Task: estimate the SevenNet-l3i5+D3(BJ) (machine-learned potential) result for caesium oxide (Cs2O) (space group No. 58) (remark: doubtful: it relaxed to a cell whose proportions differ from the given one's by over 8%).
Answer: volume 32.9 Å³/atom
As measured, Cs2O (R-3m) has a volume of 33.10 Å³/atom (diffraction).

Task: estimate the optB88-vdW result for SnGeSiN4 (space group Cm).
Answer: volume 10.9 Å³/atom

Task: estimate the GGA-PBEsol result for Pb2SbNbO6 (space group Pmm2).
Answer: volume 16.3 Å³/atom

Task: estimate the r²SCAN result for Au2ZnO4 (space group I41/amd).
Answer: volume 14.2 Å³/atom